Calculated properties

Sc2Ge2S5, freestanding sheet by PBE → electron affinity χ 5.0 eV
cubic SnTiBa2O6 (Fm-3m), ε_biax = +2.25% in the (110) plane by rigid-ion Morse (force field) → average volume per atom 14 A^3/atom
monoclinic Ta3ZrC4 (C2/m), ε_biax = +0.5% in the (001) plane by PBEsol → average volume per atom 11 A^3/atom
orthorhombic ReTiB (Fmmm) by WC → formation energy from the elements -0.7 eV per atom
monoclinic ordered Mg0.25Zn0.75O (Cm) by r2SCAN → density 4.981 g/cm3, mean nearest-neighbour distance 1.967 angstrom, length of lattice vector a 10.39 angstrom, b 6.493 angstrom, cell length c 5.621 angstrom, β (conventional cell) 90.08 deg
orthorhombic lead bromide (PbBr2) (Cmce), ε_biax = +1% in the (001) plane, all other strains zero by GW (G0W0@LDA) → calculated smallest direct gap 3.885 eV; vs measured: unstrained PbBr2 (Pnma): optical gap 3.97 eV (8 K, polarized reflectance)
monoclinic HfCaRb2Se4 (C2/m), +2.4% [100] uniaxial strain by PET-MAD-S 1.6 (machine-learned potential) → average volume per atom 30 A^3/atom
tetragonal ordered In0.5Ga0.25Al0.25N (I-4) by PBEsol → average volume per atom 13 A^3/atom